First-principles data

orthorhombic IF5 (Cmc21), +3% biaxial strain in the (001) plane, other dimensions held
functional: HSE06+D3
average nearest-neighbor distance: 1.863 Å
shortest bond length from F to its first coordination sphere: 1.817 Å
maximum first-shell F–neighbour separation r_max: 1.911 Å

rhombohedral Sc2MgSiO6 (R-3)
functional: MACE-MPA-0 (machine-learned potential)
lowest Γ-point phonon frequency excluding acoustic modes (imaginary reported as negative): 222.4 cm⁻¹

trigonal Pt4SnS7Se3 (P3m1), at 1.5 GPa
functional: OFR2
density of states within about 0.4 eV of the Fermi energy: 0.112 states/eV per atom

cubic Pt6Y2B (Fm-3m)
functional: SCAN
remark: doubtful: it includes the strain energy of another functional's geometry
formation energy per atom: -1.10 eV per atom

trigonal TaW2S4Te2 (P3m1)
functional: HSE06+D3(BJ)
remark: doubtful: it includes the strain energy of another functional's geometry
formation energy per atom: -0.67 eV per atom

rhombohedral GaTa2C (R-3m)
functional: hybrid DFT (HSE06)
average volume per atom: 14.4 Å³/atom

cubic GaCoRuZr (F-43m)
functional: DFT (PBEsol)
average volume per atom: 14.2 Å³/atom

MgPdPtGe2 (I-4m2)
functional: hybrid DFT (HSE06)
remark: without LO-TO splitting
top zone-centre optical mode: 296 cm⁻¹

C6H4S4 (P-1), at 4.5 GPa
functional: HSE06+D3
a: 7.191 Å
b: 8.043 Å
length of lattice vector c: 11.97 Å
ρ_calc: 2.056 g/cc
average nearest-neighbor distance: 1.299 Å
shortest bond length from S to its first coordination sphere: 1.717 Å
expt.: C6H4S4 (P-1): a = 8.31, b = 12.78, c = 7.958 Å (100 K, X-ray diffraction, on the paper's own axes)

tetragonal Ga2Hf3 (P4/mbm)
functional: PET-OMAD-S (machine-learned potential)
average volume per atom: 18.8 Å³/atom

orthorhombic Ag2BaSiO3Se (Cmm2), +2% biaxial strain in the (100) plane
functional: hybrid DFT (HSE06)
a: 7.826 Å
b: 9.549 Å
length of lattice vector c: 8.020 Å
ρ_calc: 5.631 g/cc
average nearest-neighbor distance: 2.040 Å
shortest bond length from Ba to its first coordination sphere: 2.623 Å

tetragonal Al3MgBa (I-4m2)
functional: DFT (PBEsol)
formation energy per atom: -0.20 eV per atom

trigonal ordered Si0.5Ge0.5C (P3m1), at 2 GPa
functional: hybrid DFT (HSE06)
computed VBM–CBM gap: 2.61 eV

tetragonal CuAuPd6 (P4/mmm)
functional: hybrid DFT (HSE06)
Voigt–Reuss–Hill shear modulus: 37.91 GPa
Young's modulus (Voigt–Reuss–Hill average): 105.7 GPa
elastic stiffness coefficient c11: 191.5 GPa
elastic stiffness coefficient c12: 159.8 GPa
elastic stiffness coefficient c13: 147.4 GPa
elastic stiffness coefficient c33: 197.6 GPa

monoclinic ordered LaTa0.5Nb0.5O4 (P2)
functional: AM05
remark: doubtful: it includes the strain energy of another functional's geometry
formation energy per atom: -3.24 eV per atom

tetragonal Mn6HgTe7 (I-4m2)
functional: DFT (PBEsol)
formation energy per atom: 0.10 eV per atom

B2PAs (P3m1), -2.4% biaxial strain in the (0001) plane
functional: DFT (PBEsol)
average volume per atom: 12.0 Å³/atom

Ni12AlP3 (P4/mmm), at 12 GPa
functional: DFT (PBEsol)
computed VBM–CBM gap: 0.00 eV

hexagonal Li5Mg (P-62m)
functional: DFT (PBEsol)
formation energy per atom: -0.02 eV per atom

tetragonal Mo4Ta3 (I4/mmm), on the lattice of Ta3V4
functional: DFT (PBEsol)
density of states within about 0.2 eV of the Fermi energy: 0.509 states/eV per atom

tetragonal Fe4WTa5 (P4/mmm), at 3 GPa
functional: hybrid DFT (HSE06)
magnetic moment: 0.49 μB per atom

cubic SnPt2Mn (Fm-3m)
functional: DFT-LDA
formation energy per atom: -0.19 eV per atom

tetragonal InPd5Zr4 (P4/mmm)
functional: r²SCAN-L
density of states within about 0.2 eV of the Fermi energy: 1.006 states/eV per atom

trigonal Ta3NaCs2O9 (P-3m1)
functional: TASK
electron effective mass: 0.44 mₑ